DFT results

RbGa(SeO$_4$)$_2$ in P321 by r²SCAN+rVV10 => enthalpy of formation -1.22 eV atom⁻¹
LuMoO$_4$ in P$\bar{1}$ by r²SCAN+rVV10 => theoretical band-gap energy 0.99 eV
RuZn$_6$ in Fm$\bar{3}$m by r²SCAN => D$_{calc}$ 7.85 g/cm3, formation energy with respect to competing phases -36 meV/atom, atomisation energy per atom 2.31 eV atom⁻¹, total DOS at the Fermi energy 0.41 per eV per atom
GaAl$_3$Sb$_4$ in P$\bar{4}$3m by r²SCAN+rVV10 => theoretical band-gap energy 0.76 eV
NiTi$_2$O$_5$ in Cmcm by r²SCAN+U => average volume per atom 11.3 Å³ per atom
orthorhombic lanthanum yttrium oxide in Pnma by a fit to the RPA's screening (on r²SCAN's bands) => inverse screening length 1.41 Å⁻¹
Ag$_4$HgGe$_2$S$_7$ in Cc, (010) face by r²SCAN (remark: perhaps lowered by a distortion) => surface energy γ 0.37 J m⁻²
SrFeSbO$_6$ in P312, (10$\bar{1}$2) face by r²SCAN (remark: may be polar) => surface energy γ 1.08 J m⁻²
Ge$_5$Te$_6$ in C2/m by r²SCAN+D4 => G-modulus 17 GPa, elastic modulus (E) 46 GPa
Li$_2$ZnSiTe$_4$ in I$\bar{4}$2m by r²SCAN => average volume per atom 28.9 Å³ per atom
Er$_3$CSe$_2$ in Immm by PBEsol => ρ(300 K) 47.8 μΩ-cm
LaMgAl$_3$ in I4mm by r²SCAN => bulk elastic modulus 61 GPa
alpha-copper indium diselenide, (101) face by r²SCAN+rVV10 => surface energy γ 0.58 J m⁻²
Mo2Si in I4/mcm, (312) surface by r²SCAN => vacuum work function 4.47 eV
Na$_2$Zn$_2$O$_3$ in P2$_1$/c by HSE06 => average volume per atom 12.8 Å³ per atom [lab value: volume = 12.91 Å³/atom (diffraction)]
TaNbB in Cmcm, (151) face by r²SCAN+rVV10 => surface energy γ 3.50 J m⁻²